| compound | symmetry | system | functional | atomic volume [Å³/atom] | experiment |
|---|---|---|---|---|---|
| monoclinic magnesium molybdenum selenide MgMoSe4 | P2/c, No. 13 | - | LDA | 22.1 | - |
| trigonal lanthanum oxyselenide | P-3m1, No. 164 | at 1 GPa | PET-OMat-S (machine-learned potential) | 20.7 | La2O2Se (P-3m1) at ambient pressure: volume = 20.44 Å³/atom (diffraction) |
| monoclinic K2CdSiS3Te | Cm, No. 8 | - | PBEsol | 27.9 | - |
| monoclinic calcium bismuth oxide CaBi2O4 | C2/m, No. 12 | - | r2SCAN | 17.3 | - |
| tetragonal MgHg4Se4Te | I-4m2, No. 119 | biaxially strained by +2.4% in the (001) plane | PET-OMat-S (machine-learned potential) | 31.5 | - |
| rhombohedral Ba2BiTaO6 | - | - | PET-OMat-S (machine-learned potential) | 16.2 | - |
| monoclinic In2AlGaN3Sb | Pm, No. 6 | - | HSE06 | 16.8 | - |
| cubic cesium sodium antimonide CsNa2Sb | Fm-3m, No. 225 | - | SOGGA | 31.5 | - |
| hexagonal barium copper antimonide BaCuSb | P-6m2, No. 187 | - | vdW-DF2 | 32.3 | - |
| half-Heusler LuNiSb | - | at 12 GPa | PBEsol | 17.9 | LuNiSb (F-43m) at ambient pressure: volume = 20.04 Å³/atom (diffraction) |
| tetragonal Y-Sc-Al compound YSc5Al4 | P4/mmm, No. 123 | - | r2SCAN | 21.2 | - |
| tetragonal zinc tin antimonide | I-42d, No. 122 | biaxially strained by +1.5% in the (110) plane | SevenNet-0+D3(BJ) (machine-learned potential) | 31.5 | - |